{"compound": "HfMoS8W2", "space_group": "P3m1, trigonal", "method": "rVV10", "energy of formation [eV per atom]": -1.00}
{"compound": "BeLi2Se4Si", "space_group": "I-4, tetragonal", "method": "PET-OMAD-S (machine-learned potential)", "energy of formation [eV per atom]": -0.86}
{"compound": "Au2BaGa", "space_group": "R-3m, rhombohedral", "method": "HSE06", "density of states within about 0.2 eV of the Fermi level [states/eV per atom]": 0.375, "mean Fermi velocity [10⁵ m/s]": 8.248, "shear modulus (Hill average) [GPa]": 19.41, "Young's modulus (Hill average) [GPa]": 51.93, "elastic constant C11 [GPa]": 94.43, "elastic constant C12 [GPa]": 48.20}
{"compound": "ScRhPtPd", "space_group": "Pmmm", "method": "r²SCAN+SOC", "density of states within about 0.2 eV of the Fermi level [states/eV per atom]": 0.969, "mean Fermi velocity [10⁵ m/s]": 3.610}
{"compound": "B3P2Sb", "space_group": "P3m1, trigonal", "method": "HSE06", "computed smallest direct gap [eV]": 1.909}
{"compound": "Se7Si5", "space_group": "C2/m, monoclinic", "method": "r2SCAN", "remark": "doubtful: it relaxed to a cell whose proportions differ from the given one's by over 8%", "volume [Å³ per atom]": 23.3}
{"compound": "AlLi2Pt", "space_group": "F-43m, cubic", "method": "BLYP", "volume [Å³ per atom]": 14.4, "lab value": "volume 13.47 Å³/atom (diffraction)"}
{"compound": "AuMgSe4Zn2", "space_group": "I-42m, tetragonal", "system": "+2.4% biaxial strain in the (001) plane", "method": "HISS", "computed band gap [eV]": 0.00}
{"compound": "InSr2", "space_group": "I4/mmm, tetragonal", "method": "rev-vdW-DF2", "lowest optical phonon at the zone centre (negative if imaginary) [cm⁻¹]": 80.39}
{"compound": "Ba2GaO6Ru", "space_group": "Fm-3m, cubic", "method": "r2SCAN", "remark": "not the ground state", "energy of formation [eV per atom]": -2.24}
{"compound": "Al3Cd2InO8", "space_group": "R-3m, rhombohedral", "method": "PBEsol", "volume [Å³ per atom]": 11.2}
{"compound": "SSnTe7Zr3", "space_group": "P3m1, trigonal", "method": "LDA", "volume [Å³ per atom]": 27.7}